According to PBE, Sr2BiTaO6 (space group Pmm2) has a calculated direct band gap of 2.178 eV. At the LDA level, InGaO3 (space group R32) shows a cell volume per atom of 11.0 Å³/atom. In experiments on InGaO3 (P63/mmc), the volume is 11.42 Å³/atom (diffraction). At the PBE level, InAl3C3 (space group P-6m2) (uniaxially strained by +1.5% along [1-100]) shows a cell volume per atom of 13.9 Å³/atom. At the r2SCAN level, HfTa4NbC6 (space group P3m1) shows a D(E) averaged from about 0.4 eV below to about 0.4 eV above E_F of 0.292 states/eV per atom. According to GFN1-xTB (tight binding), SnSi5C6 (space group Cm) (uniaxially strained by -0.75% along [001]) has a calculated direct band gap of 3.050 eV. According to PBEsol, RuPdNi2Si4 (space group Pm) (+2.25% uniaxial strain along [010]) has a calculated E_g of 0.00 eV. According to TPSS, MnFe6Co (space group P4/mmm) (-1.5% (001) biaxial strain) has a D(E) averaged from about 0.2 eV below to about 0.2 eV above E_F of 0.653 states/eV per atom, a spin polarisation of the electronic states near the Fermi level of 17.90 % and a largest local spin magnetic moment μ_spin of 2.361 Bohr magnetons. At the r2SCAN level, Li4NiF7 (space group F-43m) (remark: doubtful: it includes the strain energy of another functional's geometry) shows an E_f of -2.65 eV per atom. At the WC level, BaSrNBr (space group R3m) shows a cell volume per atom of 26.0 Å³/atom. According to PBE+D3(BJ), Zr2S3Te (space group P3m1) has a ρ of 4.821 g/cm³, an avg. NN distance r_NN of 2.626 Å, an a-axis lattice constant of 3.594 Å, a c of 12.51 Å and a mean distance d_avg of the 6 nearest atoms from the Zr site of 2.661 Å. At the PBE+D3(BJ) level, Zr2WMoS8 (space group P3m1) (uniaxially strained by -1.5% along [1-100]) shows an a-axis lattice constant of 3.302 Å, a c of 24.16 Å, a ρ of 5.179 g/cm³, an avg. NN distance r_NN of 2.475 Å, a distance from sulfur to the closest atom in its first coordination shell of 2.428 Å and a longest S bond length in the first coordination shell of 2.527 Å. At the PBEsol level, Mg2SSe (space group R3m) shows a cell volume per atom of 24.3 Å³/atom. At the PBE level, FeIr2Ni (space group P-6m2) shows a cell volume per atom of 13.0 Å³/atom. According to SCAN, KTiOSe (space group Pmm2) (+0.75% (100) biaxial strain) has a net spin moment of 0.25 μB per atom. At the WC level, B1 MgTe shows a calculated direct band gap of 2.050 eV. When MgTe (zincblende, F-43m) is measured, the band gap is 3.4 eV (direct, low temperature). According to vdW-DF-cx, Mo3SnS4Se4 (space group Pmm2) has a D(E) averaged from about 0.4 eV below to about 0.4 eV above E_F of 0.241 states/eV per atom. According to PET-MAD-S 1.6 (machine-learned potential), InBAsBi (space group R3m) has an E_f of 0.22 eV per atom. According to PBEsol, Fe3NiB2 (space group Fmm2) (-1% uniaxial strain along [001]) has a net spin moment of 0.97 μB per atom. At the MACE-MPA-0+D3(BJ) (machine-learned potential) level, Zr3HfO8 (space group Amm2) shows a cell volume per atom of 11.4 Å³/atom. At the PBEsol level, RuCo2Si6 (space group P-3m1) (P = 5 GPa) shows a D(E) averaged from about 0.2 eV below to about 0.2 eV above E_F of 0.352 states/eV per atom. At the LDA level, CuTe (space group P63/mmc) shows a bulk elastic modulus of 93 GPa. According to MACE-MPA-0 (machine-learned potential), Hf2TiVO8 (space group P2) (uniaxially strained by -1.2% along [010]) has a strain energy per atom of 0.880 meV/atom and a longitudinal stress in uniaxial tension (+) or compression (−) of -1.798 GPa. At the MACE-MPA-0 (machine-learned potential) level, Ga6NP2As3 (space group P3m1) shows a single-crystal elastic constant C44 of 30.19 GPa, a Poisson's ratio from the Hill-averaged bulk and shear moduli of 0.324, a theoretical Vickers hardness (H_v, empirical model) of 4.434 GPa, a v_L (polycrystal) of 4.848 km/s, a polycrystalline transverse sound velocity of 2.473 km/s and a Debye temperature Θ_D from the average sound velocity of 300.3 K. At the r2SCAN level, In2GaAlSb4 (space group P-4m2) (uniaxially strained by +3% along [001]) shows a strain energy per atom of 4.634 meV/atom and a longitudinal stress in uniaxial tension (+) or compression (−) of 1.593 GPa. At the PBE level, Mg2HfZrO6 (space group P4/mmm) shows an average electron effective mass of 0.23 m_0. At the MACE-MPA-0 (machine-learned potential) level, rock-salt HfN (space group Fm-3m) shows a cell volume per atom of 11.6 Å³/atom. In the lab, HfN (Fm-3m) shows a volume of 11.53 Å³/atom (diffraction). At the EAM (force field) level, Fe2Co3Pt (space group Cmmm) (-1.6% (100) biaxial strain) shows a cell volume per atom of 11.2 Å³/atom. According to PBE, MgZnO2 (space group R-3m) (-1.5% biaxial strain in the (0001) plane) has a cell volume per atom of 9.7 Å³/atom. According to MACE-MPA-0 (machine-learned potential), MgCdAl4O8 (space group F-43m) has a Voigt–Reuss–Hill shear modulus of 74.37 GPa, a VRH Young's modulus of 195.4 GPa, a single-crystal elastic constant C11 of 228.7 GPa, a single-crystal elastic constant C12 of 148.4 GPa, a single-crystal elastic constant C44 of 112.2 GPa and a Poisson's ratio from the Hill-averaged bulk and shear moduli of 0.314. At the LDA level, ZnSnN2 (space group R3m) shows an E_f of -0.15 eV per atom. At the HSE06 level, rock-salt BaTe (space group Fm-3m) (+1.2% uniaxial strain along [001]) shows a calculated E_g of 1.97 eV. According to LDA, Nb4CN3 (space group P-6m2) has a cell volume per atom of 10.7 Å³/atom.